{"formula": "orthorhombic Na₂PtO₃", "sg": "Fddd", "xc": "r2SCAN meta-GGA", "average volume per atom [Å³/atom]": 11, "lab value": "volume = 11.17 Å³/atom (diffraction)"}
{"formula": "rock-salt LiCl", "sg": "Fm-3m", "xc": "GGA-PBE", "average volume per atom [Å³/atom]": 17, "lab value": "volume = 17.00 Å³/atom (diffraction)"}
{"formula": "MnCo2Pt", "sg": "I4/mmm", "xc": "r2SCAN meta-GGA", "average volume per atom [Å³/atom]": 13}
{"formula": "trigonal Na₄Mg(SCN)₆", "sg": "P-31c", "xc": "r2SCAN meta-GGA", "average volume per atom [Å³/atom]": 19, "lab value": "volume = 19.66 Å³/atom (diffraction)"}
{"formula": "monoclinic SeOBr₂", "sg": "P2₁/c", "xc": "r2SCAN+D4", "average volume per atom [Å³/atom]": 29}
{"formula": "tetragonal La₂PtCuSb₄", "sg": "I-42m", "case": "no spin", "xc": "r2SCAN meta-GGA", "average volume per atom [Å³/atom]": 26}
{"formula": "quartz (SiO₂)", "sg": "P3₂21", "xc": "r2SCAN0", "average volume per atom [Å³/atom]": 13, "lab value": "volume = 13.03 Å³/atom (diffraction)"}
{"formula": "trigonal Al₃BC₂", "sg": "P-3m1", "xc": "HSE06 hybrid DFT", "average volume per atom [Å³/atom]": 12}
{"formula": "TaIr3", "sg": "P63/mmc", "xc": "r2SCAN meta-GGA", "average volume per atom [Å³/atom]": 15, "lab value": "TaIr3 (Pm-3m): volume = 14.70 Å³/atom (diffraction)"}
{"formula": "trigonal Ta₂Nb₃Te₁₀", "sg": "P-3m1", "xc": "r2SCAN+D4", "average volume per atom [Å³/atom]": 28}
{"formula": "orthorhombic KNbO₃", "sg": "Ima2", "xc": "r2SCAN meta-GGA", "average volume per atom [Å³/atom]": 15, "lab value": "KNbO3 (P4mm): volume = 12.98 Å³/atom (diffraction)"}
{"formula": "orthorhombic WNiB₂", "sg": "Pnma", "xc": "DFT-LDA", "average volume per atom [Å³/atom]": 9}